DFT results

[r2SCAN] Na2YKI5Br [P1, no. 1]: calculated lowest direct band-gap energy E_dir = 3.935 eV
[HSE06] spinel GeSi2N4, at 7.5 GPa: calculated lowest direct band-gap energy E_dir = 4.969 eV
[M06-HF] MgZn2S3 [P3m1, no. 156], at the lattice parameters of MgZn2Se3: calculated lowest direct band-gap energy E_dir = 7.657 eV
[rev-vdW-DF2] ordered Ba0.8Ca0.2Te [R-3m, no. 166], at the lattice parameters of Ba4SrTe5: calculated lowest direct band-gap energy E_dir = 2.035 eV
[r2SCAN-L] Ca2AgO6I [R3, no. 146]: calculated lowest direct band-gap energy E_dir = 1.623 eV
[HSE12s] AlSiCN [P3m1, no. 156], biaxially strained by +3% in the (11-20) plane, cell otherwise fixed: calculated lowest direct band-gap energy E_dir = 4.739 eV
[LAK] ordered AlP0.2Sb0.8 [R3m, no. 160], at 4.5 GPa: calculated lowest direct band-gap energy E_dir = 0.889 eV
[HSE06] K3InBr4 [I4/mmm, no. 139], ε_biax = +1.2% in the (001) plane: calculated lowest direct band-gap energy E_dir = 3.192 eV
[HSE06] Ca2CN2Cl2 [C2/m]: calculated lowest direct band-gap energy E_dir = 6.147 eV
[WC] Ga2AlN3 [P3m1, no. 156], under uniaxial strain of +3% in the [0001] direction, other dimensions fixed: calculated lowest direct band-gap energy E_dir = 2.049 eV; vs measured: Ga2AlN3 (alloy, P63mc): band gap = 4.09 eV (film, photoluminescence peak)
[HSE06] ordered Sc0.75Al0.25N [Pm-3m, no. 221], at 4 GPa: calculated lowest direct band-gap energy E_dir = 1.415 eV
[HSE06] Cs2Na2Mg4SbAs3 [I4mm], -2.4% biaxial strain in the (001) plane: calculated lowest direct band-gap energy E_dir = 1.509 eV
[GW (G0W0@r2SCAN)] Li2SrI4 [C2/m, no. 12]: calculated lowest direct band-gap energy E_dir = 6.333 eV
[HSE06] Ra2AsI [R-3m, no. 166], -3% strain applied along the [11-20] axis: calculated lowest direct band-gap energy E_dir = 1.829 eV
[HSE06] SrNa2SiS3Se [Cm, no. 8]: calculated lowest direct band-gap energy E_dir = 3.927 eV, reciprocal of the direction-averaged inverse hole effective mass = 1.122 m_e, G_H = 17.88 GPa, E_Hill = 43.20 GPa, Poisson's ratio from the Hill-averaged bulk and shear moduli = 0.208, polycrystalline P-wave velocity = 4.027 km s⁻¹
[LDA] Sr2CaBN3 [P4/mmm, no. 123]: calculated lowest direct band-gap energy E_dir = 0.923 eV
[HSE06] RbAlPH [P63mc, no. 186], ε_biax = -1.5% in the (0001) plane: calculated lowest direct band-gap energy E_dir = 3.460 eV, elastic strain energy = 3.537 meV atom⁻¹, mean in-plane stress (negative in compression) = -1.764 GPa
[M06-SX] Zr2SnS6 [P-3m1]: calculated lowest direct band-gap energy E_dir = 2.772 eV
[DD-r2SCANH] F [C2/m, no. 12]: calculated lowest direct band-gap energy E_dir = 11.96 eV
[HSEsol+SOC] Ga2AlInAs3Sb [Cm]: calculated lowest direct band-gap energy E_dir = 0.899 eV
[LDA (VWN)] FrKBr2 [R-3m, no. 166], at the lattice parameters of FrKI2: calculated lowest direct band-gap energy E_dir = 3.300 eV
[PBEsol] LaSc5O9 [Cm, no. 8], under uniaxial strain of -2.4% in the [010] direction, other dimensions fixed: calculated lowest direct band-gap energy E_dir = 3.287 eV
[r2SCAN+D3(BJ)-ATM] Al4GeHfO10 [Amm2, no. 38], at 10 GPa: calculated lowest direct band-gap energy E_dir = 5.094 eV
[RS-DDH] SiP [C2/m]: calculated lowest direct band-gap energy E_dir = 1.702 eV; vs measured: SiP (Cmc21): band gap = 1.71 eV
[GW (G0W0@PBEsol)] Rb2YScSe4 [P2/m, no. 10], under uniaxial strain of +2.4% in the [001] direction, other dimensions fixed: calculated lowest direct band-gap energy E_dir = 3.042 eV
[HSE06+D3] ordered MoS0.5SeTe0.5 [Pm, no. 6], ε_biax = -2% in the (001) plane: calculated lowest direct band-gap energy E_dir = 1.718 eV, elastic strain energy = 12.41 meV atom⁻¹, mean in-plane stress (negative in compression) = -4.825 GPa
[HSE06] MgSnBr6 [R-3, no. 148], biaxially strained by +3% in the (0001) plane, cell otherwise fixed: calculated lowest direct band-gap energy E_dir = 2.219 eV, elastic strain energy = 5.981 meV atom⁻¹, mean in-plane stress (negative in compression) = 1.024 GPa
[HSE03+SOC] ordered SrLuCuSe1.5S1.5 [Cm, no. 8], -1.5% strain applied along the [010] axis: calculated lowest direct band-gap energy E_dir = 1.959 eV
[OFR2] KBaBO3 [C2/m, no. 12]: calculated lowest direct band-gap energy E_dir = 3.751 eV
[PBEsol] ordered AlAs0.5Sb0.5 [R3m, no. 160], -0.5% strain applied along the [11-20] axis: calculated lowest direct band-gap energy E_dir = 0.392 eV
[revPBE0] Mg2Cd4SeTe5 [P3m1, no. 156]: calculated lowest direct band-gap energy E_dir = 2.178 eV
[DD-r2SCANH+SOC] t-LaVO4, at 4.5 GPa: calculated lowest direct band-gap energy E_dir = 5.715 eV